Computed values

Compound; Symmetry; expt.; Theory; Compression modulus [GPa]
PdCoHfSi2; Cmme; -; PET-OMat-S (machine-learned potential); 170
SiSn; P63/mmc; -; PET-OMAD-S (machine-learned potential); 67
SnGe2Si3N8; Pm; -; PBE; 154
Al2GaYO6; R3; -; SevenNet-0 (machine-learned potential); 176
Rh; -; bulk modulus = 270 GPa; r²SCAN+rVV10; 291
NbAlSr2O6; P4/mmm; -; MACE-MPA-0 (machine-learned potential); 158
SnLiMg; F-43m; -; PBEsol; 37
CaF2-type CoSi2; -; CoSi2 (Fm-3m): bulk modulus = 158 GPa (298 K, 660 Å film on Si(100), from fitted C11 and C12, Brillouin scattering); PET-OMAD-S (machine-learned potential); 194
rocksalt CdO; -; bulk modulus = 148 GPa (monteponite, 298 K, isothermal, K' fixed at 4); LDA; 163
Ge5Si7; Pmm2; -; GFN1-xTB (tight binding); 78
TaNiSi; F-43m; -; LDA; 220
Sr2LaIrO6; R-3; -; MACE-MPA-0 (machine-learned potential); 115
Hf2Ti2CN3; R3m; -; PET-OMat-S (machine-learned potential); 249
BiAuPd2; Fm-3m; -; PET-OMAD-S (machine-learned potential); 140
Ga2In3N5; Cm; -; PET-OMat-S (machine-learned potential); 134
Ti2ZrHfSe8; Pm; -; MACE-MPA-0+D3(BJ) (machine-learned potential); 71
Fe7NiB4; Cmm2; -; PET-OMat-S (machine-learned potential); 231
HfO2; P-3m1; HfO2 (PbCl2 type, Pnma): bulk modulus = 340 GPa; rev-vdW-DF2; 78
wurtzite CdSe; -; bulk modulus = 53 GPa; AM05; 49
Cd3Mg2S4Se; R3m; -; SevenNet-0 (machine-learned potential); 50
ZnCd4Te5; Cm; -; MACE-MPA-0 (machine-learned potential); 36
Au; Fm-3m; bulk modulus = 171 GPa (fcc, 298 K, from elastic constants); EAM (force field); 181
ZnHg2Se3; I-4m2; -; PBEsol; 55
Al2AsBi; P3m1; -; PBEsol; 54